Calculations on ilmenite-type ZnSnO₃ in R3̄, No. 148 (+1.5% (0001) biaxial strain) with DD-r²SCANH yield a theoretical band-gap energy of 4.13 eV. In experiments on unstrained ZnSnO3 (R-3), the band gap is 3.7 eV (powder, optical absorption).
With hybrid DFT (HSE06), we obtain for Hf₂N₂Se in C2/m, No. 12 a theoretical band-gap energy of 1.44 eV.
Calculations on scheelite-type ScVO4 in I41/a (-1% biaxial strain in the (110) plane) with DFT-PBEsol yield a theoretical band-gap energy of 2.27 eV. Measurements on unstrained ScVO4 (I41/amd) find an optical gap of 3.49 eV (77 K, lowest band of the luminescence excitation spectrum).
Calculations on CdI2-type SiS₂ (uniaxial strain ε = +2.25% along [112̄0]) with r²SCAN+rVV10 yield a theoretical band-gap energy of 1.43 eV.
Calculations on the tungsten oxide WO₃ in P2₁/c, No. 14 with hybrid DFT (HSE06) yield a theoretical band-gap energy of 3.01 eV. As measured, WO3 (phase not stated) has a band gap of 2.8 eV (orthorhombic).
Calculations on Mg3MoP4 in Pmn21 (+1% uniaxial strain along [100], other dimensions held) with DFT-PBEsol yield a theoretical band-gap energy of 0.68 eV.
Calculations on Mg3ZnO4 in Cmmm with hybrid DFT (HSE06) yield a theoretical band-gap energy of 5.28 eV.
Calculations on BeTe in F-43m (+0.5% biaxial strain in the (111) plane) with DD-PBE0 yield a theoretical band-gap energy of 2.72 eV. In the lab, unstrained BeTe (F-43m) shows a band gap of 2.8 eV.
With DD-RSH-CAM, we obtain for the cesium lithium magnesium oxide CsLiMgO₂ in C2/m, No. 12 a theoretical band-gap energy of 6.82 eV.
With DFT-PBEsol, we obtain for the lutetium tantalum oxide LuTaO₄ in P2/c, No. 13 (lattice parameters set to GaTaO₄ values) a theoretical band-gap energy of 4.00 eV.
With DFT (r2SCAN), we obtain for GaPOSe₃ in P1, No. 1 a theoretical band-gap energy of 2.40 eV.
Calculations on YScIn2N4 in R-3m (+0.8% uniaxial strain along [0001]) with DFT (LDA) yield a theoretical band-gap energy of 1.83 eV.
Calculations on the calcium titanium fluoride CaTiF₆ in Fm3̄m, No. 225 (uniaxial strain ε = +2% along [110]) with DFT (LDA) yield a theoretical band-gap energy of 4.87 eV.
With DFT (LDA), we obtain for the hafnium nickel silicide HfNi₂Si₂ in I4/mmm, No. 139 (uniaxial strain ε = +2% along [001]) a theoretical band-gap energy of 0.00 eV.
Calculations on Sc2SSe2 in R-3m with r²SCAN+D3(BJ) yield a theoretical band-gap energy of 1.36 eV.
With N12, we obtain for Hg6Se4TeS in Cm a theoretical band-gap energy of 0.00 eV.